Computed values

PET-OMat-S (machine-learned potential) predicts that Mg3ZnO4 (Pmm2) (+1.5% biaxial strain in the (001) plane) has an average lattice thermal conductivity at 300 K of 17.89 W/(m·K) and a κl,avg (300 K, no isotope scattering) of 18.39 W/(m·K).
PET-OMAD-S (machine-learned potential) predicts that tetragonal zircon BiVO4 (I41/amd) has an average lattice thermal conductivity at 300 K of 2.260 W/(m·K), a κ_lat ⊥ c at 300 K of 1.721 W/(m·K), a phonon thermal conductivity along the c-axis at 300 K of 3.336 W/(m·K) and a κl,avg (300 K, no isotope scattering) of 2.261 W/(m·K). In experiments on BiVO4 (C2/c), the thermal conductivity is 1.74 W/(m K) (polycrystal, 96% dense, 295 K, laser flash diffusivity with DSC heat capacity).
PBEsol gives PbGe2 (#164) (remark: doubtful; metallic, and in good metals electrons carry most of the heat; the lattice part leaves out scattering by electrons, so may be too high) an average lattice thermal conductivity at 300 K of 5.484 W/(m·K), a κ_lat ⊥ c at 300 K of 5.915 W/(m·K) and a κl,avg (300 K, no isotope scattering) of 5.600 W/(m·K).
r2SCAN predicts that MgCN2 (#166) (remark: doubtful) has an average lattice thermal conductivity at 300 K of 25.07 W/(m·K), a phonon thermal conductivity along the c-axis at 300 K of 27.00 W/(m·K) and a κl,avg (300 K, no isotope scattering) of 25.98 W/(m·K).
PET-OMat-S (machine-learned potential) predicts that famatinite-type In3GaAs4 (I-42m) has an average lattice thermal conductivity at 300 K of 13.81 W/(m·K), a κ_lat ⊥ c at 300 K of 14.13 W/(m·K), a phonon thermal conductivity along the c-axis at 300 K of 13.15 W/(m·K) and a κl,avg (300 K, no isotope scattering) of 13.83 W/(m·K). Experiment gives Ga0.25In0.75As (alloy, F-43m) a thermal conductivity of 0.08 W/(cm K) (polycrystal, 300 K).
PET-MAD-S 1.6 (machine-learned potential) predicts that Al6P5As (#21) (uniaxial [010] strain of +2.4%) has an average lattice thermal conductivity at 300 K of 49.85 W/(m·K) and a κl,avg (300 K, no isotope scattering) of 49.85 W/(m·K).
PBEsol gives ordered Mg0.2Zn0.8S0.8Te0.2 (#160) (remark: doubtful) an average lattice thermal conductivity at 300 K of 8.458 W/(m·K), a κ_lat ⊥ c at 300 K of 10.59 W/(m·K), a phonon thermal conductivity along the c-axis at 300 K of 4.189 W/(m·K) and a κl,avg (300 K, no isotope scattering) of 8.769 W/(m·K).
r2SCAN gives ordered Mg0.8Zn0.2O (#139) (pressure: 12 GPa) an average lattice thermal conductivity at 300 K of 36.78 W/(m·K), a κ_lat ⊥ c at 300 K of 41.63 W/(m·K) and a κl,avg (300 K, no isotope scattering) of 39.71 W/(m·K).
r2SCAN gives SnPdYLi (#216) an average lattice thermal conductivity at 300 K of 4.554 W/(m·K) and a κl,avg (300 K, no isotope scattering) of 4.783 W/(m·K).
r2SCAN gives ordered Ba0.5Ca0.5FBr (#99) (remark: doubtful: two programs disagree under PBEsol) an average lattice thermal conductivity at 300 K of 1.108 W/(m·K), a κ_lat ⊥ c at 300 K of 1.361 W/(m·K), a phonon thermal conductivity along the c-axis at 300 K of 0.603 W/(m·K) and a κl,avg (300 K, no isotope scattering) of 1.110 W/(m·K).
PET-OMat-S (machine-learned potential) gives ordered AlP0.6As0.4 (#160) (+2.4% (0001) biaxial strain) an average lattice thermal conductivity at 300 K of 38.97 W/(m·K), a κ_lat ⊥ c at 300 K of 46.76 W/(m·K) and a κl,avg (300 K, no isotope scattering) of 38.97 W/(m·K).
r2SCAN predicts that NbSrSbO6 (#149) has an average lattice thermal conductivity at 300 K of 5.121 W/(m·K), a κ_lat ⊥ c at 300 K of 5.946 W/(m·K), a phonon thermal conductivity along the c-axis at 300 K of 3.471 W/(m·K) and a κl,avg (300 K, no isotope scattering) of 5.131 W/(m·K).
rev-vdW-DF2 gives SbSeBr (#160) (remark: doubtful) an average lattice thermal conductivity at 300 K of 2.071 W/(m·K), a κ_lat ⊥ c at 300 K of 2.736 W/(m·K), a phonon thermal conductivity along the c-axis at 300 K of 0.741 W/(m·K) and a κl,avg (300 K, no isotope scattering) of 2.081 W/(m·K).
r2SCAN gives LiS (#2) an average lattice thermal conductivity at 300 K of 4.990 W/(m·K) and a κl,avg (300 K, no isotope scattering) of 5.031 W/(m·K).
PBEsol gives cubic ZnSe an average lattice thermal conductivity at 300 K of 19.53 W/(m·K) and a κl,avg (300 K, no isotope scattering) of 20.58 W/(m·K). Experimentally, it has a thermal conductivity of 18 W/(m K) (cubic, single crystal).
PBEsol gives ilmenite-type TiSnO3 (#148) (remark: doubtful) an average lattice thermal conductivity at 300 K of 7.431 W/(m·K) and a κl,avg (300 K, no isotope scattering) of 7.502 W/(m·K).
PET-OMAD-S+D3(BJ) (machine-learned potential) gives α-GaN ([11-20]–[1-100] shear strain: +2.25%) an average lattice thermal conductivity at 300 K of 220.1 W/(m·K), a κ_lat ⊥ c at 300 K of 222.3 W/(m·K), a phonon thermal conductivity along the c-axis at 300 K of 215.8 W/(m·K) and a κl,avg (300 K, no isotope scattering) of 290.0 W/(m·K). Experiment gives GaN (P63mc) a thermal conductivity of 2 W/(cm K) (single crystal, 1e+18 carriers per cm³, in the basal plane, 298 K, n-type, laser flash) and a thermal conductivity of 2 W/(cm K) (single crystal, 1e+18 carriers per cm³, along c, 298 K, n-type, laser flash). Experiment gives unstrained GaN (P63mc) a thermal conductivity of 2.3 W/(cm K), or 230 W/(m K) (bulk).
PET-MAD-S 1.6+D3(BJ) (machine-learned potential) predicts that delafossite AgAlO2 (R-3m) has an average lattice thermal conductivity at 300 K of 48.12 W/(m·K), a κ_lat ⊥ c at 300 K of 50.91 W/(m·K), a phonon thermal conductivity along the c-axis at 300 K of 42.55 W/(m·K) and a κl,avg (300 K, no isotope scattering) of 48.76 W/(m·K).
PBEsol predicts that SnHgAsSb (#24) (remark: doubtful; metallic, and in good metals electrons carry most of the heat; the lattice part leaves out scattering by electrons, so may be too high) has an average lattice thermal conductivity at 300 K of 0.755 W/(m·K) and a κl,avg (300 K, no isotope scattering) of 0.757 W/(m·K).
PET-OMAD-S (machine-learned potential) predicts that Si (#11) (pressure: 4 GPa) has an average lattice thermal conductivity at 300 K of 28.07 W/(m·K) and a κl,avg (300 K, no isotope scattering) of 28.65 W/(m·K). When Si (Fd-3m) at ambient pressure is measured, the thermal conductivity is 149 W/(m K) (from heat flux at 100 K/cm gradient).
r2SCAN gives Al2InGa4N7 (#160) (remark: doubtful) an average lattice thermal conductivity at 300 K of 7.597 W/(m·K), a κ_lat ⊥ c at 300 K of 7.587 W/(m·K) and a κl,avg (300 K, no isotope scattering) of 7.620 W/(m·K).
PBEsol gives Na2Te (#225) an average lattice thermal conductivity at 300 K of 3.404 W/(m·K) and a κl,avg (300 K, no isotope scattering) of 3.435 W/(m·K).
PET-OMAD-S (machine-learned potential) gives 2H-SiC an average lattice thermal conductivity at 300 K of 491.1 W/(m·K), a κ_lat ⊥ c at 300 K of 519.1 W/(m·K), a phonon thermal conductivity along the c-axis at 300 K of 435.1 W/(m·K) and a κl,avg (300 K, no isotope scattering) of 554.4 W/(m·K). Experimentally, SiC (4H, P63mc) has a thermal conductivity of 4.9 W/(cm K) (very high purity, lightly n-type). Experimentally, SiC (6H, P63mc) has a thermal conductivity of 273 W/(m K) (single crystal, along c, 300 K, semi-insulating). Experimentally, SiC (α, P63mc) has a thermal conductivity of 490 W/(m K) (in the basal plane).
PET-MAD-S 1.6+D3(BJ) (machine-learned potential) gives BSF (#160) an average lattice thermal conductivity at 300 K of 22.52 W/(m·K), a κ_lat ⊥ c at 300 K of 32.60 W/(m·K), a phonon thermal conductivity along the c-axis at 300 K of 2.370 W/(m·K) and a κl,avg (300 K, no isotope scattering) of 22.99 W/(m·K).